{"compound": "zincblende CoN", "system": "-4.5% strain along [110], no Poisson relaxation", "method": "DFT (LDA)", "remark": "without LO-TO splitting", "highest zone-center phonon frequency [cm-1]": 724}
{"compound": "Cs₂SrMgBi₂", "space_group": "P4̄m2, No. 115", "method": "DFT (LDA)", "remark": "without LO-TO splitting", "highest zone-center phonon frequency [cm-1]": 187}
{"compound": "LuAl", "space_group": "Pm3̄m, No. 221", "method": "vdW-DF-C09", "remark": "without LO-TO splitting", "highest zone-center phonon frequency [cm-1]": 247}
{"compound": "Hg₇S₆Se", "space_group": "R3m, No. 160", "method": "PET-OMAD-S+D3(BJ) (machine-learned potential)", "remark": "without LO-TO splitting", "highest zone-center phonon frequency [cm-1]": 294}
{"compound": "NaAl₂S₃I", "space_group": "Cm, No. 8", "system": "-2.25% (001) biaxial strain", "method": "DFT-PBEsol", "remark": "without LO-TO splitting", "highest zone-center phonon frequency [cm-1]": 492}
{"compound": "Ag₂CdO₄", "space_group": "I4₁/a, No. 88", "method": "PET-OMat-S+D3(BJ) (machine-learned potential)", "remark": "without LO-TO splitting", "highest zone-center phonon frequency [cm-1]": 594}
{"compound": "YTeBr", "space_group": "Pmmn, No. 59", "system": "(001) plane strained biaxially by +2%, remaining dimensions unchanged", "method": "rVV10", "remark": "without LO-TO splitting", "highest zone-center phonon frequency [cm-1]": 183}
{"compound": "Ta₅V", "space_group": "Cmmm, No. 65", "method": "DFT-r2SCAN", "remark": "without LO-TO splitting", "highest zone-center phonon frequency [cm-1]": 222}
{"compound": "Ge3S4Te2", "space_group": "P-3m1", "system": "on the lattice of Hf3S4Te2", "method": "r²SCAN+rVV10", "remark": "without LO-TO splitting", "highest zone-center phonon frequency [cm-1]": 332}
{"compound": "MgZnK₂F₆", "space_group": "Fm3̄m, No. 225", "system": "at the lattice parameters of MgZnTl₂F₆", "method": "PET-MAD-S 1.6 (machine-learned potential)", "remark": "without LO-TO splitting", "highest zone-center phonon frequency [cm-1]": 477}
{"compound": "ordered Si₀.₁₂₅Ge₀.₈₇₅", "space_group": "P4̄m2, No. 115", "system": "uniaxial [110] strain of -3%", "method": "DFT-PBEsol", "remark": "without LO-TO splitting", "highest zone-center phonon frequency [cm-1]": 389}
{"compound": "Ba₃MoSe₆", "space_group": "C2/m, No. 12", "method": "PET-OMAD-S (machine-learned potential)", "remark": "without LO-TO splitting", "highest zone-center phonon frequency [cm-1]": 226}
{"compound": "NaAg4Br5", "space_group": "I4/mmm", "system": "-1.6% biaxial strain in the (001) plane", "method": "MACE-MPA-0 (machine-learned potential)", "remark": "without LO-TO splitting", "highest zone-center phonon frequency [cm-1]": 165}
{"compound": "Cu₅Sn", "space_group": "C2, No. 5", "method": "DFT-PBEsol", "remark": "without LO-TO splitting", "highest zone-center phonon frequency [cm-1]": 238}
{"compound": "Au2ZnGeTe4", "space_group": "I-4", "method": "vdW-DF-cx", "remark": "without LO-TO splitting", "highest zone-center phonon frequency [cm-1]": 214}
{"compound": "Cs₂Na₂HgAs₂", "space_group": "R3̄m, No. 166", "method": "DFT-r2SCAN", "remark": "without LO-TO splitting", "highest zone-center phonon frequency [cm-1]": 238}
{"compound": "Rb₂TeCl₂Br₄", "space_group": "I4/m, No. 87", "method": "DFT-HSE06", "remark": "without LO-TO splitting", "highest zone-center phonon frequency [cm-1]": 264}
{"compound": "ZrCo2BSi", "space_group": "I4mm", "method": "SevenNet-l3i5 (machine-learned potential)", "remark": "without LO-TO splitting", "highest zone-center phonon frequency [cm-1]": 506}
{"compound": "Ca₂SnO₄", "space_group": "Pbam, No. 55", "system": "(001) plane strained biaxially by +3%, remaining dimensions unchanged", "method": "HISS", "remark": "without LO-TO splitting", "highest zone-center phonon frequency [cm-1]": 630}
{"compound": "Pd₃Al", "space_group": "Pm3̄m, No. 221", "method": "DFT-r2SCAN", "remark": "without LO-TO splitting", "highest zone-center phonon frequency [cm-1]": 232}
{"compound": "FeNi₄", "space_group": "I4/m, No. 87", "method": "MEAM (force field)", "remark": "without LO-TO splitting", "highest zone-center phonon frequency [cm-1]": 281}
{"compound": "Hg₇S₃Te₄", "space_group": "Imm2, No. 44", "method": "DFT-PBEsol", "remark": "without LO-TO splitting", "highest zone-center phonon frequency [cm-1]": 257}
{"compound": "BeInAlTeSe₃", "space_group": "P1, No. 1", "system": "under 3 GPa", "method": "DFT-PBEsol", "remark": "without LO-TO splitting", "highest zone-center phonon frequency [cm-1]": 503}
{"compound": "CuO", "space_group": "P4₂/mmc, No. 131", "system": "uniaxial [100] strain of -0.8%", "method": "DFT (LDA)", "remark": "without LO-TO splitting", "highest zone-center phonon frequency [cm-1]": 556, "measured": "unstrained CuO (monoclinic tenorite, C2/c): highest zone-centre phonon = 633.5 cm⁻¹ (powder, in situ Raman)"}